{"formula": "trigonal Cd2MgSe3", "sg": "P3m1", "case": "+4.5% axial strain in the [1-100] direction", "xc": "r2SCAN", "calculated band gap [eV]": 1.42}
{"formula": "monoclinic ordered MoS1.5Se0.5", "sg": "C2/m", "case": "biaxially strained by +0.8% in the (100) plane", "xc": "PBE+D3(BJ)", "remark": "doubtful", "electron effective mass [electron masses]": 0.61}
{"formula": "rhombohedral NaAlNBr", "sg": "R3m", "case": "at p = 2 GPa", "xc": "PET-MAD-S 1.6 (machine-learned potential)", "volume [Å³ per atom]": 21.5}
{"formula": "SnSeTe", "case": "ultrathin sheet", "xc": "r2SCAN", "formation energy [eV per atom]": -0.22}
{"formula": "hexagonal silicon pyrophosphate (SiP2O7)", "sg": "P63/m", "case": "biaxially strained by -1% in the (0001) plane", "xc": "LDA", "electron effective mass [electron masses]": 0.70}
{"formula": "ZrPI", "case": "sheet, +3% biaxial strain in its plane", "xc": "LDA", "remark": "without LO-TO splitting", "highest zone-center phonon [cm⁻¹]": 303}
{"formula": "orthorhombic InAlPAs", "sg": "Pmm2", "case": "biaxially strained by +0.75% in the (001) plane", "xc": "MACE-MPA-0 (machine-learned potential)", "volume [Å³ per atom]": 24.9}
{"formula": "Li2CrO4", "sg": "Cmcm", "xc": "PBEsol", "formation energy [eV per atom]": -2.05, "experiment": "Li2CrO4 (R-3): formation enthalpy -1389 kJ/mol (298.15 K, National Bureau of Standards evaluation of thermochemical measurements)"}
{"formula": "hexagonal tungsten carbide (WC)", "sg": "P63mc", "xc": "SCAN", "volume [Å³ per atom]": 12.5, "experiment": "WC (P-6m2): volume 10.32 Å³/atom (diffraction)"}
{"formula": "trigonal FeNi2O3", "sg": "P-3m1", "xc": "PBE+U", "remark": "not the ground state", "magnetic moment [μB per atom]": 1.33}
{"formula": "TiWAl6", "sg": "P4/mmm", "xc": "r2SCAN", "density of states within about 0.2 eV of the Fermi level [states/eV per atom]": 0.257}
{"formula": "TlSe-type thallium indium disulfide", "sg": "I4/mcm", "case": "[001]–[100] shear strain: +3%", "xc": "PBEsol", "energy relative to the unstrained cell [meV/atom]": 0.750, "shear stress [GPa]": 0.327}